Computed values

PBEsol gives tetragonal Ru5 Si4 Ta1 [P4/mmm] (P = 2 GPa) a mean atomic volume of 12.8 Å³/atom.
r²SCAN gives B20 PtAl [P213] (+1.6% biaxial strain in the (111) plane) a theoretical Eg of 0.00 eV. In the lab, unstrained PtAl (P213) shows a band gap of 0 eV (a metal, no gap).
PBEsol predicts that tetragonal Hf3 Nb1 Rh2 [P4/mmm] (remark: without LO-TO splitting) has a highest Γ-point phonon frequency of 214 cm^-1.
optPBE-vdW gives trigonal Al2 C2 Ca1 [P-3m1] (P = 8 GPa) a mean atomic volume of 12.4 Å³/atom.